the learned potential PET-MAD, at its own relaxed structure and not DFT's run on TaS3 (P21/m) finished: mean atomic volume of the MLFF-optimized structure = 18.46 A^3/atom, MLFF-predicted E_form after MLFF relaxation = -0.906 eV/atom, machine-learned force field energy above the hull of competing phases at MLFF-optimised geometries = 46 meV/atom; vs measured: TaS3 (C2/m): volume 19.46 Å³/atom (293 K, diffraction)
PET-OMat, harmonic, on a structure that the potential relaxed and DFT didn't run on monoclinic CoSn2O2F3 (P21/c) finished: lowest Γ-point optical phonon frequency from a machine-learned potential (negative if imaginary) = -17 cm^-1, highest Γ-point phonon frequency without LO-TO splitting (machine-learning potential) = 674 cm^-1, minimum phonon frequency over cell-doubling q-points with a machine-learned interatomic potential (negative values denote imaginary frequencies) = -17 cm^-1, most negative phonon frequency (MLIP, 0 if no imaginary modes) = -17 cm^-1, MLIP maximum phonon frequency = 679 cm^-1